DFT results

In2Ga3AlN6 [#8], (001) biaxial strain, ε = +3%; revTPSS; me* 0.10 m_0
monoclinic InNbO4; CHGNet 0.3.0 (machine-learned potential); volume 12.7 Å³ per atom; vs experiment: volume = 11.96 Å³/atom (diffraction)
Si2SSe3 [C2]; PBEsol; volume 24.5 Å³ per atom
ordered Sn0.4Ge0.3Si0.3 [#160]; PBE; K0 50 GPa